Computed values

| formula | symmetry | method | volume [Å³/atom] | measured |
|---|---|---|---|---|
| tetragonal Sc₂TeSe | #123 | DFT-r2SCAN | 23.2 | - |
| monoclinic Mg-Y-Ga compound Mg₂YGa₄ | #15 | DFT-PBEsol | 19.4 | - |
| rhombohedral Bi₂S₂Te | #160 | rev-vdW-DF2 | 28.6 | - |
| tetragonal Zr-Ru-Rh compound Zr₄RuRh | #123 | DFT-r2SCAN | 19.1 | - |
| orthorhombic nickel indium tin antimonide (Ni₆In₂Sn₃Sb) | #25 | vdW-DF2 | 19.5 | - |
| cubic BaSrUCoO₆ | #216 | MACE-MPA-0 (machine-learned potential) | 14.8 | - |
| Nb3V3Pt2 | R32 | MACE-MPA-0 (machine-learned potential) | 15.8 | - |
| tetragonal Zr-Ta-Fe compound ZrTa₂Fe₃ | #123 | EAM (force field) | 14.4 | - |
| orthorhombic Cd₂HgS₂Se | #36 | DFT-r2SCAN | 26.7 | - |
| monoclinic scandium nickel tin germanide (Sc₄Ni₆Sn₃Ge) | #6 | BEEF-vdW | 16.8 | - |
| orthorhombic Nb-Pd-Tl-Ga compound Nb₂Pd₄TlGa | #47 | PET-MAD-S 1.6 (machine-learned potential) | 16.6 | - |
| tetragonal Ti-V-Al compound TiVAl₂ | #139 | r2SCAN+D3(BJ)-ATM | 14.8 | - |
| hexagonal Ti₃Nb₃Ge₂Si | #189 | r2SCAN+SOC | 16.2 | - |
| tetragonal Hf-Ta-Mn-Au compound Hf₃TaMn₂Au₁₈ | #107 | DFT-PBEsol | 17.4 | - |
| NdScGe | I4/mmm | DFT-r2SCAN | 24.9 | - |
| orthorhombic Y-Ni-Ga compound YNiGa₂ | #63 | DFT-HSE06 | 17.2 | volume = 17.18 Å³/atom (diffraction) |